Computed values

| formula | space group | case | theory | remark | result | measured |
|---|---|---|---|---|---|---|
| trigonal silver platinum fluoride (Ag₂PtF₆) | P3̄m1, #164 | in the K₂PtF₆ lattice | DFT (PBEsol) | without LO-TO splitting | top zone-centre optical mode 564 cm^-1 | - |
| monoclinic barium copper bismuth sulfide (BaCuBiS₃) | P2₁/m, #11 | ε_[010] = -0.75%, uniaxial | MACE-MPA-0 (machine-learned potential) | - | energy relative to the unstrained structure 0.325 meV/atom; uniaxial stress (tension positive) -0.535 GPa | - |
| FrKNaP | P-3m1 | - | DFT (PBEsol) | - | frequency of the lowest Γ-point optical mode (negative values denote imaginary frequencies) 21.93 cm^-1 | - |
| triclinic Pt2 S3 Te1 | P1̄, #2 | - | HSE06+D3(BJ) | doubtful: it includes the strain energy of another functional's geometry | ΔEf -0.45 eV/atom | - |
| PbSnS3 | Pm-3m | at 12 GPa | r2SCAN+SOC | - | theoretical energy band gap 0.00 eV | PbSnS3 (orthorhombic, Pnma) at ambient pressure: band gap = 1.05 eV |
| B82 Ni₂In | - | - | HSE06 hybrid DFT | - | mean atomic volume 13.6 Å³ per atom | volume = 12.97 Å³/atom (diffraction) |
| LaBiIn2O6 | P-6m2 | - | r2SCAN meta-GGA | - | hole effective mass (harmonic mean over directions) 1.911 m_e | - |
| tetragonal francium copper chloride (Fr₂CuCl₅) | P4/mmm, #123 | - | HSE06 hybrid DFT | doubtful: the k-mesh, or the interpolation on it, may be too coarse | magnetic moment per atom 0.19 μB per atom | - |
| monoclinic sulfur | C2/c, #15 | shear strain of +3% between the [010] and [001] directions | HSE06+D3 | - | nearest-neighbor distance averaged over all atoms 1.970 angstrom; shortest bond length from S to its first coordination sphere 1.970 angstrom; distance from S to its farthest first-shell neighbor 2.142 angstrom | - |
| orthorhombic nitrogen | Immm, #71 | under 3 GPa | vdW-DF-cx | - | mean atomic volume 15.6 Å³ per atom | - |
| rhombohedral Mg3 Se2 Sn1 Te2 | R3m, #160 | - | r2SCAN meta-GGA | - | mean atomic volume 25.0 Å³ per atom | - |
| Ir3PtNi2 | P3m1 | - | HSE06 hybrid DFT | - | theoretical energy band gap 0.00 eV | - |
| triclinic Rb2 S4 Se1 Te1 | P1, #1 | ε_[001] = +2.4%, uniaxial | HSE06 hybrid DFT | - | distance from Te to its farthest first-shell neighbor 2.845 angstrom; average strain perpendicular to the loading direction -0.839 % | - |
| PbNb2O6 | Pmma | - | r2SCAN meta-GGA | - | electron effective mass m* 0.67 m_e | - |
| Ba3CoNb2O9 | P-3m1 | - | v2-sregTM | - | density of states N(E) averaged over approximately EF ± 0.4 eV 0.236 states/eV per atom; spin polarisation in the vicinity of the Fermi level -99.26 %; maximum local spin moment 2.643 μB | ordered moment = 1.02 μB (for Co, 0.244 K, neutron powder diffraction) |
| B2 RhIn | - | (110) in-plane biaxial strain of +0.5% | HSE06 hybrid DFT | - | theoretical energy band gap 0.00 eV | - |